Task: estimate the GGA-PBEsol result for Ra4TeSH4 (Cmmm).
Answer: bulk modulus B 34 GPa

Q: What does MS0 give for Hᵢ× in Sc₂AgGa₂ intermetallic (P4/mbm, tetragonal) (30-atom supercell, elemental reference states) (remark: doubtful: it includes the strain energy of another functional's geometry)?
A: The defect formation energy is -0.33 eV.

Task: estimate the HSE06 result for V_Hf× (site 1 of 2) in CaHf₄S₈ (calcium hafnium sulfide) (R-3m, rhombohedral) (26 atoms/cell) (remark: doubtful).
Answer: mean density of states in a window of roughly ±0.4 eV centred on E_F 0.259 states/eV per atom

Q: What does PET-OMAD-S (machine-learned potential) give for Cu_Zn (site 6 of 7) in ordered Mg₀.₁₂₅Zn₀.₈₇₅Se₀.₂₅Te₀.₇₅ (Cm, monoclinic) (1 out of 14)?
A: The substitutional energy is 1.07 eV.

Task: estimate the r²SCAN result for Hf₂S (hafnium sulfide) (P6₃/mmc, hexagonal).
Answer: mean density of states in a window of roughly ±0.4 eV centred on E_F 0.457 states/eV per atom

Task: estimate the r²SCAN result for Ca3Sn (P63/mmc).
Answer: volume 31.2 Å³/atom

Q: What does GGA-PBEsol give for the (1 0 1) face of ZrAu intermetallic (P4/nmm, tetragonal) (thickness t = 12.2 Å)?
A: The computed band gap is 0.00 eV.

Q: What does GGA-PBEsol give for Si_Ge (4-fold site) in Sr₂Ir₄InGe₃ (strontium iridium indium germanide) (C222, orthorhombic) (1 out of 9)?
A: The substitutional energy is -0.29 eV.

Q: What does HSE06 give for wurtzite CdO?
A: The volume is 16.3 Å³/atom.
As measured, CdO (Fm-3m) has a volume of 12.95 Å³/atom (diffraction).

Task: estimate the PET-OMat-S+D3(BJ) (machine-learned potential) result for a neutral In vacancy (site 6 of 7) in In7GaTe2Se6 (P3m1) (48-atom cell, from the pure elements).
Answer: defect formation energy 2.25 eV

Task: estimate the rVV10 result for the (100) surface of Ba2Cu2O3 (C2/m) (6.5 Å film).
Answer: electron affinity χ 2.03 eV

Task: estimate the r²SCAN result for F substituting for O (site 4 of 5) in BaSrTa2O7 (Immm) (1 in 28).
Answer: substitutional energy 0.50 eV

Q: What does r²SCAN+D3(BJ) give for a nanosheet of ordered In₀.₅Ga₀.₅S₀.₅Se₀.₅ (P3m1, trigonal) (4-layer)?
A: The directionally averaged hole effective mass (harmonic mean) is 2.901 m_e.

Task: estimate the GGA-PBEsol result for V_Sn× (site 3 of 4) in Y₃Sn₇ intermetallic (Cmmm, orthorhombic) (30-atom cell, Y-rich growth conditions).
Answer: defect formation energy 0.18 eV

Task: estimate the r²SCAN result for W_Ta× in Ta₃W intermetallic (R-3m, rhombohedral) (32 atoms/cell).
Answer: average outward displacement of the defect's nearest neighbors -0.033 Å and maximum host-atom displacement 0.038 Å

Q: What does HSEsol give for a (010) film of Ca2MnO4 (about 14 Å thick (on the ordered crystal's own axes))?
A: The magnetic moment is 0.43 Bohr magnetons per atom.

Q: What does r²SCAN give for Ru_As in Cu₃AsS₄ (P-43m, cubic) (1 out of 4)?
A: The mean density of states in a window of roughly ±0.4 eV centred on E_F is 0.379 states/eV per atom.

Task: estimate the GGA-PBEsol result for the (10-10) face of BaGdO₃ (barium gadolinium oxide) (R-3c, rhombohedral) (thickness t = 7.1 Å).
Answer: surface energy per unit area 1.00 J/m^2

Task: estimate the SevenNet-0 (machine-learned potential) result for Ba₆MgPbO₂ (barium magnesium lead oxide) (Fm-3m, cubic).
Answer: bulk modulus B 39 GPa

Task: estimate the SevenNet-0 (machine-learned potential) result for the (1 1 0) face of Cs₂MnCl₆ (cesium manganese chloride) (Fm-3m, cubic) (thickness t = 7.2 Å).
Answer: surface energy per unit area 0.10 J/m^2

Q: What does GGA-PBEsol give for BeHg₅Te₆ (beryllium mercury telluride) (Cm, monoclinic) (remark: without LO-TO splitting)?
A: The highest-frequency Γ mode without LO–TO splitting is 401 cm-1.

Q: What does sX-LDA give for a nanosheet of Sc₂Se₃ (scandium selenide) (R-3m, rhombohedral) (3-layer)?
A: The ionisation energy is 7.05 eV.

Q: What does HSE06 give for the (001) surface of ZrMnGe (I4/mmm) (13.5 Å film)?
A: The magnetic moment is 1.16 Bohr magnetons per atom.

Q: What does HSE06 give for Si_Sn (next to 3 Ge and 1 Sn) in ordered Sn₀.₄Ge₀.₆ (Cm, monoclinic) (1 out of 12)?
A: The mean density of states in a window of roughly ±0.4 eV centred on E_F is 0.029 states/eV per atom.

Q: What does r²SCAN give for Laᵢ× in La₃Ir₄P₄ (lanthanum iridium phosphide) (Immm, orthorhombic) (33 atoms/cell)?
A: The maximum host-atom displacement is 1.339 Å.

Task: estimate the optB88-vdW result for a (110)-cut slab of ScAuAg intermetallic (about 7 Å thick, with copper in place of the outermost silver).
Answer: mean density of states in a window of roughly ±0.2 eV centred on E_F 0.683 states/eV per atom

Q: What does HSE06 give for the (110) surface of Pb2Ti3O8 (C2/m) (5.3 Å film)?
A: The computed band gap is 4.20 eV.

Task: estimate the r²SCAN result for V_Pt× (site 1 of 2) in FePt₃Ni₁₂ intermetallic (I4/mmm, tetragonal) (32 atoms/cell).
Answer: mean density of states in a window of roughly ±0.4 eV centred on E_F 1.042 states/eV per atom, spin polarisation of the electronic states near the Fermi level -69.45 %, total magnetic moment per cell 26.9 Bohr magnetons and largest atomic spin magnetic moment 3.219 Bohr magnetons

Q: What does GW (G₀W₀@r²SCAN) give for a nanosheet of Sn₃S₄Se₂ (R3, rhombohedral) (2-layer)?
A: The computed minimum direct band gap is 2.738 eV.

Task: estimate the GGA-PBEsol result for Ta₄NbMo₂C₇ (tantalum niobium molybdenum carbide) (Cm, monoclinic).
Answer: mean density of states in a window of roughly ±0.4 eV centred on E_F 0.392 states/eV per atom

Task: estimate the r²SCAN result for SrZrO₃ (strontium zirconium oxide) (C2/c, monoclinic).
Answer: computed band gap 4.63 eV

Q: What does GGA-PBEsol give for BaAgSeF(1 0 0) (P4/nmm, tetragonal) (thickness t = 4.3 Å)?
A: The surface energy per unit area is 0.57 J/m^2.